First-principles data

[LDA (VWN)] SnS [Cmc21], at 2 GPa: calculated energy band gap = 0.52 eV [expt.: SnS (Pnma) at ambient pressure: band gap = 1.01 eV (powder, diffuse reflectance spectroscopy)]
[r2SCAN] hexagonal TaB2: unit-cell edge length a = 3.088 Å, lattice constant c = 3.311 Å, volumetric mass density = 12.30 g cm⁻³, average nearest-neighbour interatomic distance = 1.999 Å, minimum first-shell coordination distance d_min of Ta = 2.433 Å, maximum first-shell bond length around tantalum = 2.433 Å [expt.: a = 3.078, c = 3.265 Å (AlB2 type), density = 12.6 g/cm³ (AlB2 type, X-ray)]
[r2SCAN] Ti2Pt2GeSn [R3m]: directional harmonic mean hole mass ⟨1/mh*⟩⁻¹ = 0.691 m₀
[LDA] InTaO4 [Cmmm], at the lattice parameters of GaTaO4 (remark: without LO-TO splitting): maximum zone-center phonon frequency (no LO-TO splitting) = 974 cm⁻¹ [expt.: unstrained InTaO4 (P2/c): highest zone-centre phonon = 829 cm⁻¹ (powder, Raman scattering)]
[PBEsol] GaAlBAs3 [P3m1], at a pressure of 2.5 GPa (remark: without LO-TO splitting): maximum zone-center phonon frequency (no LO-TO splitting) = 640 cm⁻¹
[rev-vdW-DF2] KRhSe2 [R3m], +1.5% (0001) biaxial strain: mean atomic volume = 23.8 Å³ per atom
[HSE06] Nb2FePtSn2 [I-42d], +1.5% (100) biaxial strain: calculated energy band gap = 1.07 eV
[MS2] BeO [F-43m]: mean atomic volume = 6.8 Å³ per atom [expt.: BeO (P63mc): volume = 6.90 Å³/atom (diffraction)]
[HSE06] AgSn2 [Fm-3m], -0.8% (111) biaxial strain: calculated energy band gap = 0.00 eV
[HSE06] YCuIn [P63/mmc]: density of electronic states g(E) within roughly 0.2 eV on either side of the Fermi level = 0.477 states/eV per atom, modulus of rigidity (Hill average) = 43.63 GPa, isotropic Young's modulus in the Voigt–Reuss–Hill (VRH) scheme = 108.7 GPa, elastic constant C11 = 147.8 GPa, elastic constant C12 = 56.94 GPa, elastic constant C13 = 41.30 GPa
[r2SCAN] Sc2Co2MnFeGe4 [C222] (remark: not the ground state): magnetic moment = 0.88 μ_B/atom
[HSE06] Cd4Hg2S4TeSe [P1], +4.5% (001) biaxial strain: calculated energy band gap = 0.86 eV
[r2SCAN] Zn9Li [P4/mmm] (remark: without LO-TO splitting): maximum zone-center phonon frequency (no LO-TO splitting) = 327 cm⁻¹
[vdW-DF2] Mg2PbGeP2As2 [C2] (remark: doubtful: the gap is so narrow that the bands may be crossed or inverted): calculated energy band gap = 0.07 eV
[PBEsol] Au2SnSb2 [C2/m]: unit-cell edge length a = 7.175 Å, b lattice parameter = 4.127 Å, lattice constant c = 8.295 Å, volumetric mass density = 10.69 g cm⁻³, average nearest-neighbour interatomic distance = 2.811 Å, mean Sn–neighbor distance (6 nearest neighbors) = 2.826 Å
[mBEEF] Zr2VC3 [P-3m1]: ΔEf = -0.73 eV/atom
[WC] AuAsTe4 [C2/m]: density of electronic states g(E) within roughly 0.2 eV on either side of the Fermi level = 0.498 states/eV per atom
[HSE06] VRhSb [F-43m]: density of electronic states g(E) within roughly 0.2 eV on either side of the Fermi level = 0.542 states/eV per atom, near-EF spin polarization = 20.29 %, maximum local spin moment = 1.905 μ_B
[LDA] MgCd2STe2 [P3m1]: ΔEf = -0.64 eV/atom
[PBEsol] HfZrMoN2 [R3m]: ΔEf = -1.27 eV/atom
[HSE06] Mg3Al2Se6 [R3]: calculated energy band gap = 3.12 eV
[r²SCAN+SOC] La2Zn2PSbO2 [P4mm], -1.5% [100] uniaxial strain: E_strained − E_unstrained = 2.060 meV/atom, uniaxial stress (tension positive) = -2.241 GPa
[r2SCAN] Cd4SnGeO8 [C2/m], +0.5% (010) biaxial strain: wavenumber of the lowest-lying optical phonon at the Brillouin zone centre (negative if imaginary) = 61.50 cm⁻¹
[PBEsol] LaY3 [Pm-3m]: density of electronic states g(E) within roughly 0.4 eV on either side of the Fermi level = 1.513 states/eV per atom, modulus of rigidity (Hill average) = 19.56 GPa, isotropic Young's modulus in the Voigt–Reuss–Hill (VRH) scheme = 50.22 GPa, highest zone-center phonon frequency of the computed cell = 127.8 cm⁻¹, ΔE_mix vs. Fm-3m La and Fm-3m Y = 11.54 meV/atom, VRH Poisson's ratio = 0.284
[HSE06] Hf3S [R-3c]: wavenumber of the lowest-lying optical phonon at the Brillouin zone centre (negative if imaginary) = 60.20 cm⁻¹
[PBEsol] MoPdGeSi [Pmn21]: wavenumber of the lowest-lying optical phonon at the Brillouin zone centre (negative if imaginary) = 104.6 cm⁻¹
[PBEsol] Cs2NaIrCl6 [Fm-3m], -0.8% uniaxial strain along [110] (remark: without LO-TO splitting): maximum zone-center phonon frequency (no LO-TO splitting) = 336 cm⁻¹
[r²SCAN+D4] Zn3STe2 [Cc] (remark: doubtful: it includes the strain energy of another functional's geometry): ΔEf = -0.68 eV/atom
[r²SCAN+SOC] Ti6CN5 [P-3m1]: ΔEf = -1.81 eV/atom
[r2SCAN] Al4PN2Sb [P-4m2]: volumetric mass density = 3.720 g cm⁻³, average nearest-neighbour interatomic distance = 2.080 Å, unit-cell edge length a = 3.479 Å, lattice constant c = 10.65 Å, average Al-site bond length (first coordination sphere) = 2.068 Å
[LDA] cubic CaSiO3 perovskite [Pm-3m], +4.5% biaxial strain in the (110) plane, other dimensions held: calculated lowest direct band-gap energy E_dir = 3.697 eV
[r2SCAN] Hf5Te [C2/m]: mean atomic volume = 22.2 Å³ per atom